Computed values

At the LC-ωPBE level, a Fe-on-Ge substitution (Fe$_{Ge}$) in post-perovskite MgGeO$_3$ in Cmcm (x_Fe = 16.7%) (remark: doubtful: the run may have ended in a false, metastable or unconverged electronic or spin state) shows a calculated widest gap near the Fermi level of 8.850 eV, a calculated gap between filled and empty levels of 8.850 eV, a net spin moment of the cell of 2 μB and a largest spin moment on one atom of 1.805 μB. As measured, undoped MgGeO3 (Pbca) has an optical gap of 5.68 eV (polycrystal, 295 K, diffuse reflectance).
At the r2SCAN0 level, a Cl-on-Br substitution (Cl$_{Br}$) in BaHOBr in Pnma (1 of 8 replaced) shows a calculated widest gap near the Fermi level of 6.834 eV and a calculated gap between filled and empty levels of 6.834 eV.
At the HSE06+SOC level, a S-on-I substitution (S$_{I}$) in cesium lithium chromium iodide Cs$_2$LiCrI$_6$ in P$\bar{3}$m1 (1 of 18 replaced) (remark: doubtful) shows a calculated widest gap near the Fermi level of 1.348 eV, a calculated gap between filled and empty levels of 1.348 eV, a net spin moment of the cell of 8.063 μB, a largest spin moment on one atom of 3.258 μB and a largest orbital moment on one atom, in size of 0.068 μB.
According to LAK, P substituting for S in Ag3VSSe3 in R3m (1 in 4) has a calculated widest gap near the Fermi level of 0.670 eV and a calculated gap between filled and empty levels of 0.000 eV.
According to r2SCAN+D3(BJ), 6H-SiC in P6$_3$mc has a calculated widest gap near the Fermi level of 2.387 eV and a calculated gap between filled and empty levels of 2.387 eV. Experimentally, SiC (P63mc) has a band gap of 3.02 eV (6-layer polytype, an indirect gap, less the exciton's binding energy, at 4.2 K, by photoluminescence).
At the CAM-B3LYP+SOC level, a neutral Te vacancy (site 4 of 4) in Cd3ZnTe4 in Pmc21 (32-atom cell) shows a calculated widest gap near the Fermi level of 3.607 eV and a calculated gap between filled and empty levels of 3.607 eV.
According to HSE06, ordered PbS$_{0.625}$Se$_{0.375}$ in Pm has a calculated widest gap near the Fermi level of 0.814 eV and a calculated gap between filled and empty levels of 0.814 eV.
At the HSE06 level, TeS in P1 shows a calculated widest gap near the Fermi level of 1.228 eV and a calculated gap between filled and empty levels of 1.228 eV.
At the LDA level, Cd substituting for Al (site 1 of 3) in InAl3N4 in R3m (1 in 12) (remark: doubtful: the moment doesn't fit the electron count, so bands are partly filled on this k-mesh) shows a calculated widest gap near the Fermi level of 1.235 eV and a calculated gap between filled and empty levels of 0.000 eV.
According to r2SCAN+D4, a neutral vacant Mg site (Va$_{Mg}$) in ordered Mg$_{0.5}$Hg$_{0.5}$Se in Pmn2$_1$ (cell size N$_{atoms}$ = 32) has a calculated widest gap near the Fermi level of 1.054 eV and a calculated gap between filled and empty levels of 0.000 eV.
According to MN15-L, a neutral vacant Al site (Va$_{Al}$) (site 2 of 3) in ordered In$_{1.5}$Al$_{1.5}$N$_2$P in P1 (cell size N$_{atoms}$ = 24) has a calculated widest gap near the Fermi level of 0.337 eV and a calculated gap between filled and empty levels of 0.337 eV.
According to HSE06, a neutral Al-on-Mg antisite defect (Al$_{Mg}$) in magnesium aluminum selenide MgAl$_2$Se$_4$ in P$\bar{4}$2m (cell size N$_{atoms}$ = 28) has a calculated widest gap near the Fermi level of 2.800 eV and a calculated gap between filled and empty levels of 0.000 eV.
According to DD-PBE0, a Ba-on-Ca substitution (Ba$_{Ca}$) in calcium bismuth oxide Ca$_4$Bi$_6$O$_{13}$ in Pm (1 of 8 replaced) has a calculated widest gap near the Fermi level of 3.591 eV and a calculated gap between filled and empty levels of 3.591 eV. Measurements on undoped Ca4Bi6O13 (Amm2) find a band gap of 2.82 eV (powder, diffuse reflectance).
According to HSE06, ordered Mg$_{0.5}$Cd$_{0.5}$Se$_{0.25}$Te$_{0.75}$ in Pmm2 has a calculated widest gap near the Fermi level of 2.134 eV and a calculated gap between filled and empty levels of 2.134 eV.
At the PBEsol level, a Sn-on-Si substitution (Sn$_{Si}$) in chalcopyrite-type ZnSiP$_2$ (x_Sn = 25%) shows a calculated widest gap near the Fermi level of 1.189 eV and a calculated gap between filled and empty levels of 1.189 eV. As measured, undoped ZnSiP2 (chalcopyrite, I-42d) has a band gap of 2.07 eV.
According to HSE06, an Al-on-Zn substitution (Al$_{Zn}$) (site 1 of 4) in ordered Mg$_{0.5}$Zn$_{0.5}$Se in Cm (1 of 8 replaced) has a calculated widest gap near the Fermi level of 2.511 eV and a calculated gap between filled and empty levels of 0.000 eV.